DFT results

With PBE, we obtain for the (11-20) hexagonal Y2O3 surface [P-3m1] (3.6 Å thick film) an ionization potential of 4.54 eV.
Calculations on B2 Mo3 [P4/mbm] with LDA yield a computed band gap of 0.00 eV.
With PBE, we obtain for InGaNAs [Pm] a density of 5.913 g/cm³, a mean distance to the nearest neighbour of 2.180 Å, a lattice constant a of 6.127 Å, a lattice constant b of 3.706 Å, a lattice constant c of 6.769 Å and a β of the conventional cell of 92.21 °.
With PBE+D3(BJ), we obtain for a 2D slab of ordered W0.5Mo0.5SSe [Cm] (1 ML) a computed band gap of 1.65 eV. Experimentally, W0.5Mo0.5SSe (alloy, P63/mmc) has an optical gap of 1.74 eV (nanostructure, UV-Vis absorbance).
With optB88-vdW, we obtain for a sheet of BiSbBr6 [R3] (2 layers) a cleavage energy of 0.26 J/m2.
With LDA, we obtain for N3 Ti2 Zr1 [I4/mmm] a density of states within about 0.2 eV of the Fermi level of 0.389 states/eV per atom.
With PBE, we obtain for Mn substituting for Fe in FeCo3B2 [Fmm2] (1 in 6) a substitution energy of -0.18 eV.
Calculations on a Pb atom occupying a Fe lattice site (Pb(Fe)) in Fe2 O3 [R-3c] (1 out of 16) with PBEsol yield a lattice constant a of 4.850 Å, a lattice constant c of 13.30 Å, a mean distance from the doped site to its 6 nearest neighbours of 2.191 Å and a change in volume per atom of 7.483 %.
With GLLB-SC, we obtain for the (010) As1 Ga3 P2 surface [Imm2] (17.5 Å thick film) a computed band gap of 1.69 eV.
Calculations on the (001) Pd surface (13.8 Å thick film) with PBE yield a surface energy of 1.50 J/m2. In experiments on Pd (fcc, Fm-3m), the mean surface energy is 2.1 J/m².
Calculations on the (010) Al2 Ga1 In3 N6 surface [Cm] (10.0 Å thick film) with r2SCAN yield a surface energy of 1.62 J/m2.
Calculations on an As atom occupying a Sb lattice site (As(Sb)) (next to 4 Ga) in Al3 Ga3 P4 Sb2 [Pmm2] (1 out of 4) with PBEsol yield a substitution energy of -0.50 eV.
With rev-vdW-DF2, we obtain for Mo substituting for W (next to 3 Se and 3 Te) in W2Se3Te [P3m1] (1 in 8) a lattice constant a of 3.359 Å, a lattice constant c of 13.35 Å, a mean distance from the doped site to its 6 nearest neighbours of 2.630 Å and a change in volume per atom of 0.016 %.
Calculations on the (100) Ge2 La1 Ni2 surface [I4/mmm] (8.3 Å thick film) with PBEsol yield a surface energy of 1.41 J/m2.
With PBE, we obtain for O4 Sc2 Zn1 [R3m] a lattice constant a of 3.400 Å and a lattice constant c of 26.46 Å.
With PW91, we obtain for the (110) Ga1 Sb1 surface (4.4 Å thick film) an ionization potential of 4.74 eV. When it is measured, the ionisation energy is 4.76 eV (single crystal, (110) face, photoelectric threshold).